formula & symmetry & functional & result & expt. \\
\hline
orthorhombic CeNiSn & Pnma, No. 62 & DFT-PBEsol & ρ 8.64 g/cm³; density of states at the Fermi energy 0.94 per eV per atom & - \\
Ti2W2C3 & C2/m & DFT-r2SCAN & magnetic moment 0.00 μB/atom & - \\
Li2PdSb & F-43m & r2SCAN+rVV10 & formation enthalpy -0.68 eV per atom & - \\
hexagonal ScMnAs & P-62m, No. 189 & DFT-r2SCAN & ρ 5.74 g/cm³; energy above the convex hull of competing phases 103 meV per atom; crystal binding energy relative to isolated atoms 4.33 eV per atom; density of states at the Fermi energy 0.35 per eV per atom & - \\
cubic Ba2PbZrO6 & Fm-3m, No. 225 & DFT-r2SCAN & formation enthalpy -2.76 eV per atom & - \\
orthorhombic NdPO4 & C222, No. 21 & DFT-r2SCAN & weighted surface energy of the Wulff shape 0.71 J m⁻²; Wulff area fraction of the main facet family 40 %; degree of flatness of the equilibrium particle shape 1.06; energy of formation of a 5 nm nanocrystal -3.109 eV per atom & - \\
Zr2Ir3Ga & P63/mmc & DFT-r2SCAN & ρ 13.82 g/cm³; energy above the convex hull of competing phases 46 meV per atom; crystal binding energy relative to isolated atoms 6.79 eV per atom; density of states at the Fermi energy 0.67 per eV per atom & - \\
SnS, doped with 10^19.25 cm⁻³ Tl, grown at 250 °C with anion share 1 & - & our DFT code (r2SCAN) & log10 of the free hole concentration p in cm⁻³ 19.39; supersaturation Δμ -0.108 eV & - \\
C impurity in Al14Ga32In2N48 strained by −2% & - & HSE (32% exact exchange) with Kumagai-Oba charge correction & energy depth of the (+/−) defect level 0.156 eV; U parameter of the defect centre 0.625 eV; optical ionization energy E_opt 1.55 eV & - \\
Mg(ClO4)2 & P21/c & DFT-r2SCAN & average volume per atom 12.9 A^3/atom & volume 12.82 Å³/atom (296 K, diffraction) \\
α-TiNBr & Pmmn, No. 59 & r2SCAN+D4 & average volume per atom 18.4 A^3/atom & volume 18.26 Å³/atom (diffraction) \\
cubic perovskite RbCaH3 & - & DFT-HSE06 & calculated energy band gap 4.46 eV & - \\
(001) orthorhombic Y2Ru2Al surface & Immm, No. 71 & DFT-r2SCAN & vacuum work function 2.33 eV & - \\
Cs3CaCl5 & I4/mcm & DFT-r2SCAN & average volume per atom 37.5 A^3/atom & - \\
monoclinic Sb3O4Cl & P2/c, No. 13 & DFT-r2SCAN & self-trapping energy of the hole polaron 0.47 eV; STH level depth 1.31 eV & - \\
H–Si(μ-O)Si–OH surface dimer & - & VASP (PBE, initial state) & core-level shift (CLS) of O 1s -0.02 eV & - \\
rhombohedral CaHgO2 & R-3m, No. 166 & r2SCAN+rVV10 & effective hole mass m_h* along the direction of largest mass 2.33 m_0; energy separation to the next band at the valence band maximum 0.00 eV; smallest vertical gap to the next band up among states near the conduction band edge 2.27 eV; smallest energy separation to the next band among states near the valence band maximum 0.00 eV; abs(E_c↑ − E_c↓) 0.00 eV; abs(E_v↑ − E_v↓) 0.00 eV & - \\
Bi in Si(001) under As at Δμ = −0.06 eV & - & DFT-r2SCAN & surface energy γ 0.476 J m⁻²; threshold chemical potential for clearing -0.960 eV; absolute chemical potential offset from the nearest phase boundary 0.90 eV; ΔE (segregation) -1.97 eV & - \\
LuMoO4Cl & P-1 & DFT-r2SCAN & magnetic moment 0.00 μB/atom & - \\
HfN electrode on the HfO2/SiO2 bilayer (1.8 nm/0.5 nm) with 2 N at the O plane and 1 Sr at the cap plane & - & DFT-PBEsol & work of separation 6.31 J m⁻² & - \\
scheelite-type KTcO4 & - & DFT-HSE06 & calculated energy band gap 4.77 eV & - \\
(001) monoclinic Cu2GeI4 surface & C2/m, No. 12 & optB86b-vdW & surface energy 0.14 J m⁻² & - \\
homoepitaxial growth of Pd on Pd(100) at 710 K with a flux of 100 ML s⁻¹ & - & VASP (PBE) & terrace migration energy E_m 0.737 eV; log₁₀ of the island number density in cm⁻² 12.35; uncovered seed fraction at 1 ML 6.81 %; atoms entering the seed layer via the exchange mechanism 0.0 % & - \\
lithium-doped CuBr containing 50 mol% CuI, with a dopant concentration of 10^17.9 cm⁻³, grown at 230 °C and anion share 1 & - & VASP (PBEsol with hybrid band edges) & log10 of the free hole concentration p in cm⁻³ 18.27; acceptor ionisation energy 0.194 eV; compensating charge density (log10 of the value in cm⁻³) 17.74 & - \\